tin disulfide (Fd$\bar{3}$m); WC; theoretical electronic band gap 1.06 eV; vs experimental value: SnS2 (P-3m1): band gap = 2.2 eV (n-type)
face-centered cubic platinum; SevenNet-0 (machine-learned potential); compression modulus 251 GPa; vs experimental value: bulk modulus = 276.4 GPa (300 K)
PtNiSi2 (P4mm), +3% uniaxial strain along [100], other dimensions held; DFT (r2SCAN); N(E) within ~0.2 eV of E$_{F}$ 0.253 states/eV per atom; average v$_{F}$ 5.760 10⁵ m/s; strain energy per atom 7.562 meV per atom; σ$_{uniaxial}$ (tensile > 0) 6.095 GPa
NbO$_{6}$Pb$_{2}$Zr (P4/mmm); DFT (LDA); N(E) within ~0.2 eV of E$_{F}$ 0.449 states/eV per atom
PtAg2Au3 (P4mm); DFT (LDA); Fermi-level density of states 0.346 states/eV per atom
GeSi3 (P2/m), +1% uniaxial strain along [100], other dimensions held; DFT (PBE) (remark: doubtful: the gap is so narrow that the bands may be inverted); m$_{e}$* 0.24 m0
AgAsBrNi (R3m); PET-OMat-S (machine-learned potential); lowest q = 0 optical phonon frequency ν$_{opt}$ (minus sign if imaginary) 46.50 cm⁻¹
PbGe9 (R3m); MACE-MPA-0 (machine-learned potential); second-order elastic constant C$_{44}$ 25.65 GPa; Poisson's ratio (Voigt–Reuss–Hill average) 0.292; longitudinal wave speed c$_{L}$ in a polycrystal 4.252 km/s; v$_{t}$ (polycrystal) 2.303 km/s; Θ$_{D}$ (elastic) 261.8 K
V2AlO4 (I41/amd), -0.5% biaxial strain in the (001) plane; DFT (PBE) (remark: doubtful); N(E) within ~0.4 eV of E$_{F}$ 0.361 states/eV per atom
L12 Fe$_{3}$Ge; DFT (PBEsol); N(E) within ~0.2 eV of E$_{F}$ 0.757 states/eV per atom; spin polarization near E$_{F}$ -64.51 %; largest atomic spin magnetic moment 2.111 μB; vs experimental value: ordered moment = 2.2 μB (for Fe, by magnetisation measurements)
hafnium silicate (Cmmm), in the unit cell of HfGeO$_{4}$; HSE06@PBE; theoretical electronic band gap 3.65 eV; vs experimental value: unstrained HfSiO4 (amorphous): band gap = 6.0 eV
Co$_{6}$Ge$_{6}$Mg (P6/mmm); DFT (PBEsol); volume per atom 13.0 Å³ per atom; vs experimental value: volume = 13.27 Å³/atom (diffraction)